NiSO4 (Cmcm): theory against experiment

Curie-Weiss temperature. Calculations give -41 K with r2SCAN+U and -41 K with r2SCAN+U fit to orders. In the lab it is -82 K (orthorhombic) and -79 K (Curie-Weiss fit to paramagnetic susceptibility).

Density. Calculations give 4 g/cm³ with r2SCAN+U, 4.07 g/cm³ with r2SCAN+U+rVV10, 3.85 g/cm³ with PBE, 3.95 g/cm³ with HSE06, 4.03 g/cm³ with r2SCAN, 4.1 g/cm³ with r2SCAN+rVV10 and 4.086 g/cm³ with PBEsol. Measurements give 4.01 g/cm³ (orthorhombic (I), X-ray density, X-ray diffraction).

Volume. Calculations give 11.56 Å³/atom with revPBE, 10.93 Å³/atom with rVV10, 10.53 Å³/atom with r2SCAN+U+rVV10, 10.84 Å³/atom with HSE06, 10.54 Å³/atom with PET-OMATPES (a learned potential that was trained on r2SCAN), at its own relaxed structure and not DFT's, 9.99 Å³/atom with LDA, 10.77 Å³/atom with revTPSS, 11.12 Å³/atom with PBE, 10.5 Å³/atom with PBEsol, 10.82 Å³/atom with PBE0, 10.59 Å³/atom with r2SCANh, 10.49 Å³/atom with r2SCAN+D3, 10.71 Å³/atom with r2SCAN+U and 10.63 Å³/atom with r2SCAN. In the lab it is 10.68 Å³/atom (diffraction).

Néel temperature. Calculations give 26 K with r2SCAN+U fit to orders, Monte Carlo and 26 K with r2SCAN+U. Experiment gives 37 K (CrVO4 type) and 37.21 K (magnetic susceptibility).

Formation energy. Calculations give -1.453 eV/atom with r2SCAN+D4, -1.41 eV/atom with r2SCAN, -1.499 eV/atom with HSE06, -1.185 eV/atom with PBEsol, -1.461 eV/atom with r2SCAN+rVV10, -1.521 eV/atom with r2SCAN+U, -1.179 eV/atom with vdW-DF2, -1.229 eV/atom with optB88-vdW, -1.094 eV/atom with PBE, -1.212 eV/atom with rVV10, -1.217 eV/atom with vdW-DF3-opt2, -1.4 eV/atom with LDA, -1.427 eV/atom with B3LYP and -1.717 eV/atom with r2SCAN0. Experiment gives -872.9 kJ/mol, or -1.508 eV/atom (formation enthalpy, 298.15 K) and -213 kcal/mol, or -1.539 eV/atom (formation enthalpy, 298 K, dissociation pressure).